Computed values

According to MEAM (force field), Fe2CoMn3 in P2/m (-0.5% biaxial strain in the (010) plane) has an energy relative to the unstrained structure of 0.469 meV/atom and a mean in-plane stress σ∥ (positive = tensile) of -1.301 GPa.
As measured, Cs2SnCl6 (Fm-3m) has an optical gap of 4.4 eV (cubic vacancy-ordered perovskite, powder, optical absorption). At the vdW-DF-cx level, vacancy-ordered double perovskite Cs2SnCl6 shows a calculated energy gap of 2.68 eV.
According to r2SCAN+SOC, MoTaSnS6 in Cm has an average DOS within approximately ±0.2 eV of the Fermi level of 0.342 states/eV per atom.
According to r2SCAN+rVV10, C12H24MnN6O2S4 in P21/c (at 4 GPa) has a magnetic moment of 0.10 μ_B/atom.
At the DFT-r2SCAN level, trigonal Pd7Ni2Sn2Sb in P-3m1 (at 12 GPa) shows a volume of 14.6 Å^3/atom.
According to DFT-PBEsol, monoclinic LiY2RuO6 in C2/m has a maximum site-projected spin moment of 1.929 μ_B.
At the DFT-PBEsol level, tetragonal Cr2ZnGa in I4/mmm (remark: doubtful) shows a longitudinal acoustic velocity (polycrystalline average) of 4.548 km s⁻¹, a vt (polycrystal) of 2.344 km s⁻¹ and a θD from elastic constants of 332.5 K.
According to r2SCAN+D3(BJ), PtSe2 in R-3m has a formation energy from the elements of -0.43 eV atom⁻¹.
According to HSEsol, tetragonal MnCo2In3 in P4/mmm (remark: doubtful) has a volume of 16.9 Å^3/atom.
At the r2SCAN+D3(BJ) level, orthorhombic CO2 in Pbcn (at 3 GPa) shows a minimum optical phonon frequency ω_min at the Γ point (imaginary modes negative) of -38.18 cm^-1.
As measured, CoPt (P4/mmm) has a volume of 13.34 Å³/atom (diffraction). According to WC, L10 CoPt has a volume of 13.0 Å^3/atom.
According to DFT-PBEsol, cubic Ru2FeAl in Fm-3m (-1.6% biaxial strain in the (110) plane) (remark: not the ground state) has an average DOS within approximately ±0.2 eV of the Fermi level of 0.710 states/eV per atom, an average Fermi velocity of 3.187 10⁵ m/s, a spin polarization P close to the Fermi level of 54.49 %, a maximum site-projected spin moment of 2.558 μ_B, a magnetocrystalline anisotropy per atom (positive favours an easy axis over an easy plane) of -0.008 meV/atom and a MAE density (easy axis if positive) of -0.104 MJ/m³.
At the PET-MAD-S 1.6+D3(BJ) (machine-learned potential) level, trigonal Ga6Al2Se5S3 in P3m1 (at 4 GPa) shows a volume of 21.3 Å^3/atom.
According to vdW-DF2, orthorhombic Fe2AlGe in Pmmm (P4/mmm order with 33% unlike pairs) has an average DOS within approximately ±0.4 eV of the Fermi level of 0.910 states/eV per atom and a maximum site-projected spin moment of 0.000 μ_B.
According to PBE0, CuS2C2O6F6 in P-1 has a maximum site-projected spin moment of 0.789 μ_B.
At the PBEsol+DMFT level, orthorhombic BaCu2O3 in Cmmm shows a maximum long-time d-shell magnetic moment in the paramagnetic phase of 0.787 μ_B and a maximum equal-time d-shell moment of 0.918 μ_B.